First-principles data

compound & symmetry & case & method & remark & volume [Å³ per atom] & experiment \\
\hline
L12 ScGa3 & Pm-3m & - & optB86b-vdW & - & 17.0 & volume 17.17 Å³/atom (diffraction) \\
W3ReS6Se2 & #156 & - & PBE+D3(BJ) & - & 18.0 & - \\
Nb3W3Co6Ni & #8 & - & GGA-PBEsol & - & 12.8 & - \\
Ba2MnNiO6 & P4/mmm & +1% uniaxial strain along [110] & PET-OMat-S (machine-learned potential) & - & 13.2 & - \\
TiNb & #65 & (010) biaxial strain, ε = +1% & PET-MAD-S 1.6 (machine-learned potential) & doubtful: it relaxed to a cell whose proportions differ from the given one's by over 8% & 17.8 & - \\
ScGa2In3N6 & #12 & +2% strain applied along the [001] axis & r²SCAN & - & 11.5 & - \\
Ta2NbSi6 & #21 & - & GGA-PBE & - & 14.7 & - \\
Ga3V3P8 & #174 & - & r2SCAN+rVV10 & - & 20.3 & - \\
Ti3W2VN6 & Amm2 & - & PET-OMat-S (machine-learned potential) & - & 9.6 & - \\
TiIn & #166 & - & GGA-PBE & - & 20.1 & - \\
AlGaN2 & P3m1 & -1% biaxial strain in the (11-20) plane & PET-MAD-S 1.6 (machine-learned potential) & - & 10.8 & - \\
K3TaO8 & #121 & (001) biaxial strain, ε = -1.6% & PET-OMAD-S (machine-learned potential) & - & 14.7 & - \\